First-principles data

With DFT-PBEsol, we obtain for CaZn₅Se₆ (C2/m) an average volume per atom of 19.7 Å3/atom.
With DFT-r2SCAN, we obtain for Lu₆AsS₄ (Cmcm) a mean density of states in a window of roughly ±0.4 eV centred on EF of 0.473 states/eV per atom, a VRH shear modulus G of 46.78 GPa, a Young's modulus (Voigt–Reuss–Hill average) of 120.7 GPa, a νH of 0.290, a polycrystalline longitudinal sound velocity of 4.145 km/s and a transverse sound velocity vt of the polycrystalline aggregate of 2.254 km/s.
Calculations on InAl2GaSb3As (Pm) (-1% biaxial strain in the (001) plane) with DFT-PBEsol yield an average volume per atom of 28.4 Å3/atom.
With MS-PBEl, we obtain for Cs₅CoSeO₂ (P4/mmm) a CBM effective mass of 0.66 mₑ.
With DFT-r2SCAN, we obtain for FeIr₆Al (P4/mmm) (uud state) (remark: doubtful) a relative energy ΔE (FM start = 0) of 18.43 meV per Fe atom.
With MACE-MPA-0 (machine-learned potential), we obtain for Ti3Mo5 (Cmmm) an average volume per atom of 15.8 Å3/atom.
With r²SCAN+D3(BJ)+SOC, we obtain for O (P42/mnm) a largest atomic spin magnetic moment of 0.830 Bohr magnetons and a magnitude of the largest atomic orbital magnetic moment of 0.001 Bohr magnetons.
With CHGNet 0.3.0 (machine-learned potential), we obtain for Mg₂AlSi₂ (Immm) an average volume per atom of 18.7 Å3/atom.
Calculations on Pd₉CoSn₂ (P4/mmm) with DFT-PBEsol yield a mean density of states in a window of roughly ±0.4 eV centred on EF of 0.872 states/eV per atom, a spin polarization near the Fermi level of -32.12 % and a largest atomic spin magnetic moment of 2.136 Bohr magnetons.
With DFT-r2SCAN, we obtain for YPd₆Sb (P4/mmm) (uniaxial strain ε = +2.4% along [001]) a unit-cell edge length a of 5.663 angstrom, a cell length c of 4.195 angstrom, a density of 10.48 g/cm³, a mean nearest-neighbour distance of 2.820 angstrom, a min. Y–1NN distance of 2.831 angstrom and a maximum first-shell bond length around yttrium of 2.911 angstrom.
With HISS, we obtain for NaFeHfTe₄ (Cm) a magnetic moment of 0.14 μB/atom.
With DFT-r2SCAN, we obtain for Sn3SiO8 (I-42m) (on the lattice of Zr3SiO8) a computed bandgap of 1.75 eV.
With DFT-r2SCAN, we obtain for fcc elemental tin (remark: doubtful: the k-mesh, or the interpolation on it, may be too coarse) an average volume per atom of 27.4 Å3/atom. In the lab, Sn (I41/amd) shows a volume of 27.05 Å³/atom (diffraction).
Calculations on PtNi₄ (I4/m) (+2.4% biaxial (001) strain at constant perpendicular cell length) with MEAM (force field) yield an E_strain of 17.73 meV atom⁻¹ and an average in-plane normal stress (+ tensile, − compressive) of 9.530 GPa.
Calculations on CoW (Pm3̄m) (using the CoFe cell parameters) with DFT (LDA) yield a magnetic moment of 0.00 μB/atom.
Calculations on LuNbSe₄ (C2/c) (biaxial ε∥ = +0.5%, (001) plane) with PET-OMat-S (machine-learned potential) yield an E_strain of 0.250 meV atom⁻¹ and an average in-plane normal stress (+ tensile, − compressive) of 0.328 GPa.
Calculations on Au2AgSn4 (R-3m) with DFT-PBEsol yield an average volume per atom of 23.5 Å3/atom.
Calculations on K2CdSiTe4 (Fmm2) (+1.5% biaxial strain in the (010) plane) with PET-OMAD-S (machine-learned potential) yield an E_strain of 1.764 meV atom⁻¹ and an average in-plane normal stress (+ tensile, − compressive) of 0.560 GPa.
With DFT-HSE06, we obtain for BaOsFeO6 (P-31m) a computed bandgap of 0.00 eV.
With EAM (force field), we obtain for AuPd₅ (C2/m) (external pressure of 16 GPa) an average volume per atom of 14.0 Å3/atom.
With DFT-PBEsol, we obtain for Pt₄Ni₅ (C2/m) (in the ferromagnetic phase) a magnetic moment of 0.51 μB/atom.
Calculations on CaMgSn₂O₆ (Pmn2₁) (using the CaMgTi₂O₆ cell parameters) with DFT-r2SCAN (remark: doubtful) yield a hole eff. mass (directional harmonic avg.) of 2.390 mₑ.
With optB88-vdW, we obtain for YLu2Au3 (P4/mmm) an average volume per atom of 21.9 Å3/atom.
With DFT-PBEsol, we obtain for Ta4Nb7 (P-1) (-0.5% biaxial strain in the (001) plane) an average volume per atom of 17.5 Å3/atom.
With DFT-r2SCAN, we obtain for Nb₃Ru₂Mo₂ (R3̄m) a density of 10.03 g/cm³, a mean nearest-neighbour distance of 2.721 angstrom, a unit-cell edge length a of 4.449 angstrom, a cell length c of 19.49 angstrom and an average of the 14 shortest interatomic distances from the Ru site of 2.930 angstrom.
Calculations on SnPb₃SSe₃ (I4mm) with DFT-r2SCAN yield a median photon energy hν for optical transitions of 2.601 eV.
Calculations on ordered SnS₀.₇₅Te₀.₂₅ (C2/m) (using the Ge₄S₃Te cell parameters) with BLYP yield a computed bandgap of 0.00 eV.
With r²SCAN+rVV10, we obtain for Sn₃Cl₂Br₄ (P3̄m1) an E_onset (α = 10 μm⁻¹) of 3.318 eV, a reflectance at 589 nm of 18.50 %, a refractive index at 589 nm of 2.509, an imaginary refractive index (589 nm) of 0.000, a refractive index at 193 nm of 1.575 and an imaginary refractive index (193 nm) of 1.827.
With PET-OMAD-S (machine-learned potential), we obtain for LiVSe2 (R3m) (+1.5% biaxial strain in the (0001) plane) an E_strain of 3.339 meV atom⁻¹ and an average in-plane normal stress (+ tensile, − compressive) of 2.260 GPa.
With DFT-r2SCAN, we obtain for IrCoRhAl4 (Amm2) a unit-cell edge length a of 4.146 angstrom, a unit cell dimension b of 5.696 angstrom, a cell length c of 8.359 angstrom, a density of 7.771 g/cm³, a mean nearest-neighbour distance of 2.510 angstrom and a min. Al–1NN distance of 2.495 angstrom.
With rev-vdW-DF2, we obtain for CuAg2PCl6 (R3) (remark: doubtful) a hole eff. mass (directional harmonic avg.) of 1.218 mₑ.
Calculations on CO2 (P42/mnm) (at 1.5 GPa) with optB88-vdW (remark: doubtful) yield a hole eff. mass (directional harmonic avg.) of 2.308 mₑ.